Calculated properties

At the hybrid DFT (HSE06) level, Ga5AlSb6 (Pm, No. 6) shows a theoretical widest gap in the density of states around EF of 0.914 eV and a theoretical occupied-unoccupied gap of 0.914 eV. According to hybrid DFT (HSE06), V substituting for Ga (site 2 of 2) in γ-GaSe (R3m) (12.5% V) has a theoretical widest gap in the density of states around EF of 1.491 eV, a theoretical occupied-unoccupied gap of 1.491 eV, a M_tot per cell of 2 μB and a largest local spin magnetic moment μ_spin of 1.983 μB. In the lab, undoped GaSe (R3m) shows a band gap of 2.1 eV (Photoluminescence).